First-principles data

r2SCAN+rVV10 run on InBN in Pca2₁, No. 29 finished: V/N = 17.1 Å³/atom
HSE06 run on columbite magnesium metaniobate finished: E_form = -2.83 eV per atom [lab value: formation enthalpy -2576 kJ/mol (powder, DSC heat of reaction of MgO with Nb2O5)]
r2SCAN run on Ni₂BeP₂ in I4/mmm, No. 139 finished: V/N = 12.3 Å³/atom
r2SCAN run on LiHCl2 in P-421m finished: E_form = -1.29 eV per atom
r2SCAN+rVV10 run on NaBa₄Nb₃S₁₂ in P1, No. 1 finished: bulk modulus = 26 GPa
r2SCAN run on Zn₇Al in R-3m, No. 166 finished: ρ_calc = 6.81 g/cc, atomisation energy per atom = 1.69 eV per atom, DOS at EF = 0.273 per eV per atom
PBEsol with the coupling to phonons run on LiRuIn₂ in Fm-3m, No. 225 finished: electronic heat capacity coefficient γel = 6.00 mJ/(mol K²)
r2SCAN run on Lu₃CSb in Pm-3m, No. 221 finished: ρ_calc = 10.43 g/cc, energy relative to competing phases = 63 meV/atom, atomisation energy per atom = 5.36 eV per atom, DOS at EF = 0.50 per eV per atom
r2SCAN run on Zr2B2C in R-3m finished: magnetic moment = 0.00 μB/atom
r2SCAN run on A15 V₃Ir finished: ρ(300 K) for 8 nm × 8 nm wire from r2SCAN = 31.7 μΩ-cm
a learned potential, which relaxed it where DFT didn't run on Ti2NiBe3 in R-3m finished: MLIP-optimized volume = 11.29 Å³/atom, formation energy ΔEf predicted by a machine-learned interatomic potential (MLIP) for its own relaxed structure = -0.240 eV per atom, MLIP E_hull (MLIP-relaxed structure) = 32 meV/atom
r2SCAN run on RbAgBi2O4 in C2/m finished: E_form = -1.13 eV per atom